Simulation summary

HfIrCu in Cmcm, -1.6% biaxial strain in the (010) plane by PET-OMat-S (machine-learned potential) → minimum optical phonon frequency ω_min at the Γ point (imaginary modes negative) 77.22 cm⁻¹
Ti₃TaN in Pm3̄m, no. 221 by DFT (LDA) → heat of formation -0.99 eV atom⁻¹
Ba₂GaO₃Cl in P4/nmm, no. 129 by r2SCAN+D3(BJ) → minimum optical phonon frequency ω_min at the Γ point (imaginary modes negative) 42.12 cm⁻¹, ⟨ε∞⟩ 3.911, mean long-wavelength refractive index 1.978, optical birefringence (extraordinary minus ordinary) -0.067
CaMg₃C₆ in Pm, no. 6 by DFT (r2SCAN) → hole effective mass mh* harmonically averaged over directions 1.425 m₀, ω_max(Γ) of the simulation cell 1767 cm⁻¹, ΔE_mix vs. Pnnm Mg₂C₃ and Pnnm Ca₂C₃ 23.9 meV per atom
Mg₂PH in R3̄m, no. 166 by DFT-PBEsol → minimum optical phonon frequency ω_min at the Γ point (imaginary modes negative) -266.9 cm⁻¹
Fr₂CuBr₅ in P4/mmm, no. 123 by hybrid DFT (HSE06) (remark: doubtful: it relaxed to a cell whose proportions differ from the given one's by over 8%) → C33 18.34 GPa, C44 2.95 GPa, Hill-averaged Poisson ratio 0.299, longitudinal wave speed cL in a polycrystal 1.743 km/s, transverse sound velocity vt of the polycrystalline aggregate 0.933 km/s, elastic Debye temperature θD 89.93 K
ZnGa₂S₂Te₂ in C2, no. 5 by hybrid DFT (HSE06) → incompressibility 40 GPa
TiAg₃Se₄ in P4̄3m, no. 215 by MACE-MPA-0 (machine-learned potential) (remark: without LO-TO splitting) → ω_max(Γ) 269 cm⁻¹
IrSn₂ in Fm3̄m, no. 225 by hybrid DFT (HSE06) → N(E) within ~0.4 eV of EF 0.390 states/eV per atom
gahnite (zinc aluminate), uniaxial ε_[110] = -2.25%, ε⊥ = 0 by DFT (LDA) → elastic strain energy 6.177 meV per atom, uniaxial stress σ (positive in tension) -9.179 GPa
Al2B2PAs3 in Cm by DFT-PBEsol (remark: without LO-TO splitting) → ω_max(Γ) 631 cm⁻¹
BaRh₃Ga₂ in P6/mmm, no. 191 by DFT-PBEsol (remark: without LO-TO splitting) → ω_max(Γ) 273 cm⁻¹
CdI2-type palladium ditelluride by BEEF-vdW → mean atomic volume 26.2 A^3/atom; vs experiment: volume = 23.90 Å³/atom (113 K, diffraction)
La₃GaO in P4/mmm, no. 123 by hybrid DFT (HSE06) → computed energy gap 0.00 eV
Rh10NiPt in I4/mmm by r2SCAN+rVV10 → N(E) within ~0.4 eV of EF 1.292 states/eV per atom, spin polarisation in the vicinity of the Fermi level -2.99 %, maximum atom-resolved spin moment 0.975 Bohr magnetons, ΔE_mix vs. P4/mmm Rh₅Pt and P4/mmm Rh₅Ni -11.38 meV per atom
Ga₂AlN₂Sb in P3m1, no. 156 by hybrid DFT (HSE06) → N(E) within ~0.4 eV of EF 0.147 states/eV per atom
BaAu2P4 in Fddd, +2% biaxial strain in the (010) plane by DFT (r2SCAN) → mean atomic volume 23.7 A^3/atom; vs experiment: unstrained BaAu2P4 (Fddd): volume = 22.54 Å³/atom (293 K, diffraction)
YCo₂P₂ in I4/mmm, no. 139 by r2SCAN+SOC → N(E) within ~0.2 eV of EF 0.312 states/eV per atom, maximum atom-resolved spin moment 0.834 Bohr magnetons, maximum absolute site-resolved orbital moment m_orb 0.030 Bohr magnetons
Ca₄NSbTe in Cmcm, no. 63 by PET-OMAD-S (machine-learned potential) → mean atomic volume 25.3 A^3/atom
indium monotelluride in Fm3̄m, no. 225, under biaxial strain of +2.4% in the (111) plane, other dimensions fixed by hybrid DFT (HSE06) → minimum optical phonon frequency ω_min at the Γ point (imaginary modes negative) 61.76 cm⁻¹
Na₂ZrSe₃ in C2/m, no. 12 by DFT (r2SCAN) → lattice parameter along the a axis 6.954 angstrom, unit cell dimension b 12.06 angstrom, c lattice constant 7.248 angstrom, crystallographic density Dx 4.321 g/cm³, ⟨dNN⟩ 2.773 angstrom, conventional unit cell angle β 108.9 degrees; vs experiment: a = 6.952, b = 12.01, c = 7.257 Å (single crystal, single-crystal X-ray diffraction, on the paper's own axes)
LiCu3 in Pmm2, on the lattice of PdCu3 by DFT (r2SCAN) → ⟨dNN⟩ 2.545 angstrom, average nearest-neighbor distance at the 12-coordinate Li site 2.611 angstrom
NaLuBi₂O₆ in R3, no. 146 by AK13 → average electron effective mass 0.61 m₀
scandium oxyorthosilicate in I4₁/amd, no. 141 by DFT-PBEsol (remark: without LO-TO splitting) → ω_max(Γ) 946 cm⁻¹